Calculated properties

| Formula | Space group | Case | Functional | Remark | Result | experiment |
|---|---|---|---|---|---|---|
| monoclinic calcium lanthanum oxide (CaLaO4) | Cm, No. 8 | - | PBEsol | - | cell volume per atom 14.6 A^3/atom | - |
| IrPtSn4 | P4/mmm | (101) surface, 3.7 Å film | r2SCAN | - | work function Φ 4.16 eV | - |
| KScSeTe | R3m | - | LDA | doubtful: it includes the strain energy of another functional's geometry | ΔHf -1.45 eV/atom | - |
| hexagonal Zr5AlSn3 intermetallic | P63/mcm, No. 193 | Si_Al center, 1 out of 4 | LDA | - | near-Fermi-level density of states (DOS, window half-width ≈ 0.4 eV) 0.666 states/eV per atom | - |
| Y2AuZn | P4/mmm | neutral Au vacancy, 32-atom cell, from the pure elements | r2SCAN | - | defect formation energy 2.27 eV | - |
| triclinic SrCa3Rh intermetallic | P-1, No. 2 | (001)-oriented surface, thickness t = 21.1 Å | r²SCAN+SOC | - | work function Φ 2.61 eV | - |
| trigonal Co3AgCu2 intermetallic | P3m1, No. 156 | (11-20)-oriented surface, thickness t = 7.7 Å | PET-OMat-S (machine-learned potential) | - | surface formation energy 1.52 J m⁻² | - |
| Ca2Ag3Au5P4 | Pm | - | MS-B86bl | doubtful: it includes the strain energy of another functional's geometry | ΔHf -0.32 eV/atom | - |
| tetragonal strontium gold copper silicide (SrAuCuSi2) | I-4m2, No. 119 | (100)-oriented surface, thickness t = 8.5 Å | PET-OMAD-S (machine-learned potential) | - | surface formation energy 1.02 J m⁻² | - |
| monoclinic Pd3Au4Cu intermetallic | C2/m, No. 12 | - | EAM (force field) | - | bulk modulus B 170 GPa | - |
| Ir3Rh | P63/mmc | (0001) surface, 6.6 Å film | WC | - | near-Fermi-level density of states (DOS, window half-width ≈ 0.2 eV) 1.735 states/eV per atom | - |
| cubic hafnium iridium rhodium arsenide (Hf4IrRh3As4) | P-43m, No. 215 | - | r2SCAN | - | average electron effective mass 0.14 mₑ | - |
| monoclinic MoReS3Te | Pm, No. 6 | neutral Li_i center, periodic cell with 24 atoms | HISS | - | near-Fermi-level density of states (DOS, window half-width ≈ 0.4 eV) 0.283 states/eV per atom | - |
| tetragonal Sn3PbSSeTe2 | I4mm, No. 107 | - | LDA | doubtful: it includes the strain energy of another functional's geometry | ΔHf -0.40 eV/atom | - |
| Mg2C | Fm-3m | Ge substituting for Mg, 1 in 32 | LDA | doubtful: the moment doesn't fit the electron count, so bands are partly filled on this k-mesh | net magnetic moment of the simulation cell (spin only) 0.812 μB; largest on-site spin moment 0.012 μB | - |
| monoclinic manganese tin selenide (MnSnSe4) | C2/m, No. 12 | atomically thin sheet, 1 ML | LDA | - | ΔHf -0.27 eV/atom | - |
| rhombohedral cobalt gallium germanide (Co3Ga3Ge) | R-3m, No. 166 | neutral Co_Ga center, periodic cell with 28 atoms | r2SCAN | - | avg. 1NN radial relaxation around the defect (+ outward, − inward) 0.004 Å; greatest distance moved by any host atom 0.066 Å | - |
| monoclinic Hf2VS3Se3 | Cm, No. 8 | atomically thin sheet, 1 ML | HSE12s | doubtful: this k-mesh is coarse for a metal | work function Φ 6.73 eV | - |
| fluorite-type PtIn2 | - | - | r2SCAN | - | cell volume per atom 21.9 A^3/atom | volume = 21.48 Å³/atom (diffraction) |
| L12 Fe3Pt | - | - | PBEsol+DMFT | - | largest paramagnetic-state d-shell local moment at long times 1.904 μB; maximum instantaneous local moment of a d shell 2.459 μB; ratio of the quasiparticle effective mass to the band mass 4.325 | - |
| rhombohedral HfSn2S3Se3 | R3, No. 146 | atomically thin sheet, 3 layers thick | r²SCAN+D3(BJ)-ATM | - | energy of cleavage 0.24 J m⁻² | - |
| monoclinic tin sulfide (Sn5S6) | C2/m, No. 12 | (010)-oriented surface, thickness t = 11.2 Å | HISS | - | calculated minimum direct energy gap 1.334 eV | - |
| (100)-oriented monoclinic ordered CdS0.4Se0.6 surface | C2, No. 5 | thickness t = 18.9 Å | TM | - | IP 5.75 eV | - |
| monoclinic hafnium titanium tungsten germanide (HfTiWGe6) | P2, No. 3 | - | r2SCAN | - | near-Fermi-level density of states (DOS, window half-width ≈ 0.4 eV) 0.298 states/eV per atom | - |
| orthorhombic Pd6CuAl2 intermetallic | Fmmm, No. 69 | (001)-oriented surface, thickness t = 6.1 Å | PET-MAD-S 1.6 (machine-learned potential) | - | surface formation energy 1.64 J m⁻² | - |
| trigonal hafnium tantalum niobium nitride (HfTaNbN3) | P3m1, No. 156 | neutral V_Hf center (site 1 of 2), 48-atom supercell, referenced to the pure elements | r2SCAN | - | defect formation energy 1.39 eV | - |
| monoclinic AgCu2AuSn2 intermetallic | C2/c, No. 15 | Mg_Ag center, 1 out of 6 | PBEsol | - | length of lattice vector a 5.825 Å; lattice constant b 12.58 Å; unit-cell edge length c 5.858 Å; average distance from the impurity site to the 10 nearest atoms 2.858 Å; relative change in mean atomic volume 0.752 % | - |
| tetragonal BaZn2InSn intermetallic | P4/nmm, No. 129 | (100)-oriented surface, thickness t = 9.3 Å | r²SCAN+SOC | doubtful | near-Fermi-level density of states (DOS, window half-width ≈ 0.2 eV) 0.364 states/eV per atom | - |
| RhAl8 | I4/mmm | (101) surface, 10.7 Å film | rev-vdW-DF2 | - | near-Fermi-level density of states (DOS, window half-width ≈ 0.2 eV) 0.407 states/eV per atom | - |
| hexagonal InGaSTe | P-6m2, No. 187 | neutral O_i center, periodic cell with 32 atoms | r²SCAN+D3(BJ) | - | calculated gap between the highest occupied and lowest unoccupied levels 0.000 eV | - |
| zirconium carbide (Zr2C) | - | (001)-oriented film, slab thickness of about 9 Å | r2SCAN | - | work function Φ 3.53 eV | - |
| tetragonal magnesium copper oxide (MgCu5O8) | I-4m2, No. 119 | Au_Cu center (4-fold site), 1 out of 10 | N12 | not the ground state; doubtful: it includes the strain energy of another functional's geometry | substitution energy E_sub 2.04 eV | - |